H2KN (P21/m); DFT (PBEsol); volume: 12.7 Å³/atom [experiment: volume 13.86 Å³/atom (diffraction)]
Hg3SSeTe (Imm2); r2SCAN meta-GGA; volume: 30.2 Å³/atom
InO4W (P21/c), uniaxial [100] strain of -1.2%; DFT (PBEsol); volume: 12.0 Å³/atom
SeO2 (Aea2); rVV10; volume: 15.9 Å³/atom [experiment: SeO2 (P42/mbc): volume 14.65 Å³/atom (173 K, diffraction)]
SnSiGe2 (Pm); DFT (PBEsol); volume: 24.9 Å³/atom
Lu2PbI2 (R-3m), -1.5% biaxial strain in the (0001) plane; rVV10; volume: 33.9 Å³/atom
W8Pd (I4/mmm); HISS; volume: 15.7 Å³/atom
MoV4 (R-3m), at 12 GPa; DFT (PBEsol); volume: 12.7 Å³/atom
Al2Ni5 (R-3m); DFT (PBEsol); volume: 11.1 Å³/atom
MoZr3 (Imma); HSEsol; volume: 20.4 Å³/atom
N6Sr (Fddd), at 7.5 GPa; r2SCAN meta-GGA; volume: 13.0 Å³/atom
GeSn (I212121); HSE06 hybrid DFT; volume: 28.7 Å³/atom
Mg3V2O8 (Cmce); r2SCAN meta-GGA; volume: 11.0 Å³/atom
Ag2Ga4HgY2Zn (C222); rVV10+U; volume: 20.4 Å³/atom
LaNi2Sn (R-3m); HSE12s+SOC; volume: 20.0 Å³/atom
CaBeSi2N4 (I-4); r²SCAN+D4; volume: 10.2 Å³/atom